Calculated properties

Formula, Symmetry, System, measured, Functional, Remark, Result
Cd4ZnSeTe4, R3m, -, -, r²SCAN, -, hole conductivity effective mass (directional harmonic mean) 0.226 m_e
alpha-lithia, -, under uniaxial strain of +0.8% in the [110] direction, unstrained Li2O (Fm-3m): volume 8.26 Å³/atom (diffraction), PBEsol+D3, -, cell volume per atom 7.9 Å³/atom
Ti4ZrS5Se5, P3m1, -, -, rVV10, -, formation energy from the elements -1.30 eV per atom
TiAuZn2, P4/mmm, -, -, r²SCAN, without LO-TO splitting, highest-frequency Γ mode without LO–TO splitting 261 cm^-1